Formula, Space group, Case, Method, Result, experiment
2H-InAs, -, -, PBEsol, atomic volume 28.2 Å^3/atom, InAs (F-43m): volume 27.79 Å³/atom (diffraction)
ordered Ga₁.₅Al₀.₅NP, "P3m1, no. 156", -, PBEsol, bulk elastic modulus 115 GPa, -
KFeF₄, "Cmcm, no. 63", -, PBE+U, atomic volume 16.0 Å^3/atom, KFeF4 (Pmn21): volume 15.11 Å³/atom (diffraction)
body-centered cubic Ba, -, -, PBEsol+D3(BJ), bulk elastic modulus 10 GPa, bulk modulus 9.61 GPa (298 K)
Cu₃SbSe₄, "I4̄2m, no. 121", +3% shear strain between [110] and [001], MACE-MPA-0 (machine-learned potential), total energy per atom referenced to zero strain 1.201 meV per atom; shear stress τ 0.543 GPa, -
Ge2SbS2I3, Cmcm, at 2 GPa, rev-vdW-DF2, longest I bond length in the first coordination shell 3.321 Å; relative change in volume ΔV/V0 -6.126 %, -
HfZr₄C₂N₃, "Cm, no. 8", -0.8% biaxial strain in the (001) plane, PBE, a 10.78 Å; unit cell dimension b 3.250 Å; length of lattice vector c 8.045 Å; ρ 8.238 g cm⁻³; mean NN distance 2.288 Å; shortest center-to-vertex distance in the C coordination polyhedron 2.269 Å, -
AuIn2, Fm-3m, -, PBE+D3(BJ), E_f -0.20 eV atom⁻¹, "formation enthalpy -18 kcal/mol, or -0.26 eV/atom (298.15 K)"
ReNiAs, "F4̄3m, no. 216", -, MACE-MPA-0 (machine-learned potential), single-crystal elastic constant C11 123.7 GPa; single-crystal elastic constant C12 197.0 GPa; single-crystal elastic constant C44 -114.4 GPa, -
Ag₃VO₄, "P1̄, no. 2", +3% biaxial strain in the (001) plane, PET-OMAD-S (machine-learned potential), total energy per atom referenced to zero strain 4.242 meV per atom; direction-averaged in-plane stress σip (positive for tension) 1.598 GPa, -
CuFe₂Co₂Ni₇, "P4̄m2, no. 115", -, LDA, net spin moment 1.02 μ_B/atom, -
InGa2AlAs4, Cm, -, r2SCAN, mean bond length between the As site and its 4 nearest neighbours 2.506 Å, -
PbAl₂TiO₆, "P4/mmm, no. 123", at 2.5 GPa, PBE, relative change in volume ΔV/V0 -1.317 %, -
Ga2NP, P-4m2, -, MACE-MPA-0 (machine-learned potential), bulk elastic modulus 80 GPa, -
Fe₅Co₃Ni₂, "Cmmm, no. 65", -, SevenNet-l3i5 (machine-learned potential), atomic volume 11.3 Å^3/atom, -
tetragonal CaTiO3, I4/mcm, -2% uniaxial strain along [110], rigid-ion Morse (force field), atomic volume 11.2 Å^3/atom, "unstrained CaTiO3 (I4/mcm): volume 11.76 Å³/atom (298 K, diffraction)"
NaMnF₄, "Cmmm, no. 65", -, PBEsol, largest local magnetic moment (spin contribution) 3.656 Bohr magnetons, "NaMnF4 (P21/c): ordered moment 3.52 μB (for Mn, neutron diffraction)"
ScV₂N₂Br, "P6̄m2, no. 187", +1.5% uniaxial strain along [1-100], PBEsol, mean ε_trans -0.245 %, -
InAl₂P₃, "P3m1, no. 156", -2.4% biaxial strain in the (0001) plane, PBEsol, ε(0) 11.3, -
TiCrN, "Cmmm, no. 65", -, PBE, ρ 5.715 g cm⁻³; mean NN distance 1.973 Å; a 6.401 Å; unit cell dimension b 7.099 Å; length of lattice vector c 2.913 Å; mean bond length between the Cr site and its 3 nearest neighbours 1.933 Å, -
PdNi₃GeSi, "Pmma, no. 51", -, r2SCAN, atomic volume 12.2 Å^3/atom, -
cubic BaSnO3, Pm-3m, +1% uniaxial strain along [111], rigid-ion Morse (force field), atomic volume 14.1 Å^3/atom, unstrained BaSnO3 (Pm-3m): volume 13.87 Å³/atom (diffraction)
Fe₃Ni₃O₈, "Imm2, no. 44", -0.8% uniaxial strain along [001], MACE-MPA-0 (machine-learned potential), atomic volume 11.0 Å^3/atom, -
Hf₃Ge₂, "P6₃/mmc, no. 194", -, PBE, atomic volume 22.6 Å^3/atom, -